Measurements on Cu (Fm-3m) find a work function of 4.4 eV (solid, thermionic emission). At the PBE level, the (0001) surface of hcp Cu [P63/mmc] (10.5 Å film) shows a work function Φ of 4.8 eV.
According to PBEsol, a (111)-oriented FeCo3 surface [Pm-3m] (film thickness 6.0 Å) has a work function Φ of 5.1 eV.
According to PBE, Se-site As in a sheet of niobium(IV) selenide (-0.75% in-plane biaxial strain, 12.5% As doping) has a work function Φ of 5.4 eV.
When FeTe (P4/nmm) is measured, the work function is 4.43 eV (film, 10 layers, (001) face, UPS). According to LDA, a sheet of tetragonal FeTe [P4/nmm] (4 layers) has a work function Φ of 4.4 eV.
Experimentally, CrB (Cmcm) has a work function of 3.02 eV (extrapolated to 0 K from linear high-temperature dependence). At the PBEsol level, a (001)-oriented chromium monoboride surface [Cmcm] (film thickness 8.7 Å) (remark: doubtful) shows a work function Φ of 4.7 eV.
At the PBE level, a (001) film of NiSi (about 8 Å thick, with Ge for the outermost Si) shows a work function Φ of 4.5 eV.
At the PBE level, a (001)-oriented B1 yttrium monosulphide surface (film thickness 11.1 Å) shows a work function Φ of 2.4 eV.
According to r²SCAN, the (11-20) surface of WMoN2 [P3m1] (4.3 Å film) has a work function Φ of 3.5 eV.
At the r²SCAN level, a (11-20)-oriented GaInP2 surface [R-3m] (film thickness 5.6 Å) shows a work function Φ of 4.8 eV.
At the r²SCAN level, Ti-site Sc in a sheet of titanium(IV) selenide (with 8.33% scandium) shows a work function Φ of 5.8 eV.
According to PBE+D3(BJ), a two-dimensional (2D) nanosheet of Mo3WSeTe7 [Pm] (layer number N = 1) (remark: doubtful) has a work function Φ of 4.5 eV.
Experimentally, VO2 (P21/c) has a work function of 4.81 eV. According to LDA, the (100) surface of rutile VO2 [P42/mnm] (6.9 Å film) has a work function Φ of 5.9 eV.
According to r2SCAN+rVV10, a (010)-oriented NiPtGe2 surface [Pmc2_1] (film thickness 12.1 Å) has a work function Φ of 4.8 eV.
According to PBE, the (100) surface of MnP-type WP [Pnma] (8.6 Å film) has a work function Φ of 4.9 eV.
Experimentally, TaSi2 (P6222) has a work function of 4.71 eV (298 K). According to PBE, the (0001) surface of C40 TaSi2 [P6222] (13.2 Å film) has a work function Φ of 4.2 eV.
At the PBE level, Sn-site Bi in a sheet of stannic selenide (with 14.3% bismuth) shows a work function Φ of 5.9 eV.
According to optB88-vdW, a (100)-oriented copper diselenide surface [Pnnm] (film thickness 7.4 Å) has a work function Φ of 5.2 eV.
Experiment gives Bi (R-3m) a work function of 4.17 eV (contact potential). According to PBE, a (11-20)-oriented rhombohedral elemental bismuth surface [R-3m] (film thickness 11.5 Å) has a work function Φ of 4.2 eV.
At the r²SCAN level, a (100)-oriented dimanganese antimonide surface [P4/nmm] (film thickness 9.7 Å) (remark: not the ground state; doubtful: the cells may differ in a second way, such as a distortion that only some of them made, so their differences needn't come from the stated change) shows a work function Φ of 4.1 eV.
According to PBE, a (10-10)-oriented PdTiGe surface [P-62m] (film thickness 3.8 Å) has a work function Φ of 4.5 eV.
At the optB88-vdW level, a (11-20)-oriented RuMoN2 surface [P6_3/mmc] (film thickness 4.3 Å) shows a work function Φ of 4.7 eV.
At the r²SCAN level, the (11-20) surface of BeZrB [P-6m2] (6.8 Å film) shows a work function Φ of 3.6 eV.
At the BLYP level, a (010)-oriented VTiSi4 surface [Amm2] (film thickness 5.2 Å) shows a work function Φ of 3.9 eV.
At the r²SCAN level, a (010)-oriented Ti2SiGe surface [P-6m2] (film thickness 7.0 Å) shows a work function Φ of 3.4 eV.
According to BLYP, Se-site Cl in a sheet of MoSSe (with 25% chlorine) (remark: doubtful) has a work function Φ of 3.8 eV.
At the PBE+D3(BJ) level, a two-dimensional (2D) nanosheet of zirconium(IV) telluride [P-3m1] (2 layers thick) shows a work function Φ of 4.9 eV.
At the optB86b-vdW level, the (010) surface of PtGe2 [Pnnm] (6.2 Å film) shows a work function Φ of 4.8 eV.
At the LDA level, a (10-10) slab of ditantalum carbide (around 8 angstroms thick, outermost tantalum swapped out for tungsten) shows a work function Φ of 3.8 eV.
At the PBE level, a (100)-oriented Zn2CaSi2 surface [Imm2] (film thickness 6.1 Å) shows a work function Φ of 3.8 eV.
At the LDA level, a (110)-oriented MoSi2-type AlAu2 surface (film thickness 11.7 Å) shows a work function Φ of 5.0 eV.
At the PBE+D4 level, a (110)-oriented CsCl-type ZnLa surface (film thickness 10.6 Å) shows a work function Φ of 2.9 eV.
At the LDA level, a (110) slab of trisodium bismuthide (around 13 angstroms thick, outermost sodium swapped out for gold) shows a work function Φ of 3.8 eV.